Crystal; Space group; System; Functional; Remark; Result; measured
Fe3CoPt4; #12; -; PBE; -; net magnetic moment 1.54 μB per atom; -
FeCoPtNi; #47; -; BLYP; -; net magnetic moment 1.36 μB per atom; Fe0.25Co0.25Ni0.25Pt0.25 (alloy, Fm-3m): saturation moment per atom 1.464 μB (magnetization isotherm at 50 K)
LaYAl2O6; #164; -; PBE; -; volume 12.9 Å³ per atom; -
LiGdSiO4; #62; -; PBE+U; -; net magnetic moment 1.00 μB per atom; -
ordered Ta0.5Nb0.5S4; #89; -; PBE; without LO-TO splitting; highest zone-center phonon frequency 365 cm⁻¹; -
2H-carborundum; #186; +1.5% biaxial strain in the (0001) plane, other dimensions held; rSCAN; -; lowest optical phonon at the zone centre (negative if imaginary) 271.3 cm⁻¹; -
YScSi2O7; #5; -; r2SCAN; doubtful; hole mass (harmonic mean over directions) 2.328 m_e; -
SrAl2TiO6; #121; -; HSE03; -; calculated smallest direct gap 2.734 eV; -